compound & space group & case & theory & atomic volume [Å3/atom] & expt. \\
\hline
AlB2-type TiB2 & P6/mmm & - & PET-OMAD-S (machine-learned potential) & 8.4 & volume = 8.59 Å³/atom (diffraction) \\
tetragonal CdAs2 & I4_122 & under biaxial strain of -1.6% in the (001) plane & DFT (PBEsol) & 24.2 & - \\